Crystal  Space group  measured  Theory  Compression modulus [GPa]
B6 Y1  Pm-3m, no. 221  bulk modulus 165.9 GPa (cubic CaB6-type, 300 K, synchrotron X-ray diffraction in diamond anvil cell)  r2SCAN+D4  182
rutile GeO₂  -  bulk modulus 250 GPa (rutile type)  PBE0, Reuss's bound, as under hydrostatic pressure  247
cubic BaSnO3  Pm-3m  bulk modulus 145.87 GPa (cubic, ceramic, 298 K, about 95% dense, derived from measured E and G)  r2SCAN, Reuss's bound at 300 K  151
Ba1 F4 Mn1  Cmc2₁, no. 36  -  vdW-DF3-opt2  55
half-Heusler ZrNiSn  F-43m, no. 216  -  HSE06+D3  148
Ca3Ga3TaSi2O14  P321  -  r2SCANh  115
galenobismutite (PbBi₂S₄)  -  bulk modulus 43.9 GPa (galenobismutite, single crystal, single-crystal X-ray diffraction)  PBE+D3  54
C1 Cr2 Ga1  P6₃/mmc, no. 194  bulk modulus 188 GPa (MAX phase)  rev-vdW-DF2  177
cubic RbBH₄  F-43m, no. 216  RbBH4 (Fm-3m): bulk modulus 14.5 GPa  r2SCAN, Reuss's bound at 300 K  10
Br3 Cs1 Mn1  P6₃/mmc, no. 194  -  vdW-DF-cx  16
hexagonal close-packed Re  -  bulk modulus 372 GPa (300 K)  r2SCAN+rVV10  401
mullite-type Bi₂Ga₄O₉  -  bulk modulus 102 GPa (synchrotron powder XRD in diamond anvil cell)  BEEF-vdW  82
Br1 F1 Pb1  P4/nmm, no. 129  -  rev-vdW-DF2, Reuss's bound, as under hydrostatic pressure  43
spinel ZnFe₂O₄  -  bulk modulus 178 GPa (franklinite, isothermal, third-order Birch-Murnaghan, K' = 4.6)  HSE06 hybrid DFT  186
gamma-Ge₃N₄  -  bulk modulus 295 GPa (γ, spinel, equation of state)  HSEsol  272
BIBO (BiB₃O₆)  -  bulk modulus 38 GPa (high-pressure powder XRD)  PBEsol, Reuss's bound, as under hydrostatic pressure  22